With DFT (PBEsol), we obtain for MnLa2Ba in R3m a formation energy of 0.36 eV per atom.
With evGW0@r²SCAN, we obtain for AlInN2 in R3m (+1.5% biaxial strain in the (10-10) plane) a calculated minimum vertical band gap of 1.811 eV. When Al0.5In0.5N (alloy, wurtzite, P63mc) is measured, the optical gap is 2.56 eV (film, sputtered on sapphire, degenerate n-type 10^20-10^21 cm-3, Burstein-Moss shifted).
Calculations on Ba4PN in P2/m with DFT (PBEsol) yield a calculated energy gap of 0.00 eV.
Calculations on InK2H5 in P4/mmm with vdW-DF3-opt1 (remark: without LO-TO splitting) yield an ω_max(Γ) of 1433 cm^-1.
Calculations on Sr2Cu2CoO2S2 in I4/mmm with hybrid DFT (HSE06) yield a magnetic moment of 0.30 μB per atom.
With AM05, we obtain for GaZn2Ti3 in P-3m1 (on the lattice of Sc3Zn2Ga) a DOS near EF (about ±0.2 eV) of 1.093 states/eV per atom.
Calculations on In5PAs3Sb in R3m with DFT (PBEsol) yield a bulk modulus B0 of 54 GPa.
Calculations on NaPSe2 in R-3m with WC yield an average electron effective mass of 0.15 mₑ.
Calculations on GeSi11 in P3m1 with DFT-LDA (remark: doubtful: it includes the strain energy of another functional's geometry) yield a formation energy of 0.02 eV per atom.
Calculations on SnCoF6 in R-3 with DFT (PBEsol) yield a mass per unit volume of 4.452 g/cm3, a mean NN distance of 1.992 Å, a lattice constant c of 13.77 Å and an average Sn-site bond length (6 nearest neighbors) of 1.989 Å. When SnCoF6 (R-3) is measured, a = 5.211, c = 13.933 Å.
Calculations on BiIn2LiI6 in R3 with HISS yield a lowest zone-centre optic mode frequency (negative when imaginary) of 18.46 cm^-1.
Calculations on Hf2ZnN in R-3m (+2.4% biaxial strain in the (0001) plane, other dimensions held) with DFT (PBEsol) yield a calculated energy gap of 0.00 eV.
Calculations on Nb2BaNaO6 in P4/mmm with DFT (PBEsol) (remark: without LO-TO splitting) yield an ω_max(Γ) of 744 cm^-1.
With WC, we obtain for ZnAgMgSr in R3m a DOS near EF (about ±0.2 eV) of 0.508 states/eV per atom and a mean magnitude of the group velocity on the Fermi surface of 6.732 10⁵ m/s.
With r²SCAN+rVV10, we obtain for SnSi2P3 in P1 a formation energy of -0.09 eV per atom.
With hybrid DFT (HSE06), we obtain for rubidium hexafluorotantalate (RbTaF6) in Fm-3m a calculated energy gap of 8.81 eV.
Calculations on Al4PAsSb2 in R3m with SOGGA11 (remark: without LO-TO splitting) yield an ω_max(Γ) of 409 cm^-1.
Calculations on Cd3SnS4 in P4/mmm with HISS yield a lowest zone-centre optic mode frequency (negative when imaginary) of 37.87 cm^-1.
With vdW-DF, we obtain for AlCaSr2 in P4mm a DOS near EF (about ±0.2 eV) of 1.023 states/eV per atom, a modulus of rigidity (Hill average) of 9.63 GPa, an E_VRH of 25.27 GPa, a C11 of 38.06 GPa, a C12 of 10.53 GPa and a C13 of 20.33 GPa.
With DFT (r2SCAN), we obtain for Cu3Pt2Y in Imm2 a ρ(300 K) of 16.1 μΩ·cm.
Calculations on Li2KSbSe4 in I-42m with mBEEF yield a hole effective mass (harmonic mean over directions) of 2.774 mₑ.
With DFT (PBEsol), we obtain for NaAlMo2O8 in P-3m1 a modulus of rigidity (Hill average) of 28.52 GPa, an E_VRH of 72.37 GPa, a C11 of 144.4 GPa, a C12 of 67.26 GPa and a C13 of 22.23 GPa.
Calculations on HfAl2 in P6/mmm with DFT (PBEsol) yield a θD^el of 385.9 K.
With hybrid DFT (HSE06), we obtain for tetragonal strontium titanate in I4/mcm (+1.2% shear strain between [110] and [001]) a mean NN distance of 2.091 Å, a minimum distance from Ti to its nearest neighbors of 1.948 Å and a longest Ti bond length in the first coordination shell of 1.950 Å.
With DFT (PBEsol), we obtain for Ni4AgNb in F-43m a highest phonon frequency at q = 0 for the cell used in the calculation of 409.6 cm^-1, a Poisson's ratio (Hill) of 0.298, a longitudinal sound velocity vl (polycrystalline) of 6.045 km s⁻¹, a shear sound speed (polycrystalline) of 3.245 km s⁻¹ and a θD^el of 467.7 K.
Calculations on AlGa3InP5 in R3m with B3LYP (remark: without LO-TO splitting) yield an ω_max(Γ) of 444 cm^-1.
Calculations on RuTa2CN2 in Pm with HSE03+SOC yield a calculated energy gap of 0.00 eV.
Calculations on PbGe5 in P63mc with PET-OMAD-S (machine-learned potential) yield a modulus of rigidity (Hill average) of 23.29 GPa, an E_VRH of 60.89 GPa, a C11 of 84.28 GPa, a C12 of 37.09 GPa, a C13 of 31.50 GPa and a C33 of 105.9 GPa.
With hybrid DFT (HSE06), we obtain for C54 Al2Ru a calculated minimum vertical band gap of 1.793 eV.
Calculations on Al2Ta in P6/mmm with DFT (PBEsol) yield a calculated energy gap of 0.00 eV.
Calculations on Ga2InSc2N5 in C2/m with DFT (r2SCAN) yield a ⟨ε∞⟩ of 8.179 and a zero-frequency electronic refractive index (directional average) of 2.860.
Calculations on MgCdSi2SbAs3 in P1 with hybrid DFT (HSE06) yield a mean separation ⟨d⟩ between antimony and its 4 closest neighbors of 2.671 Å.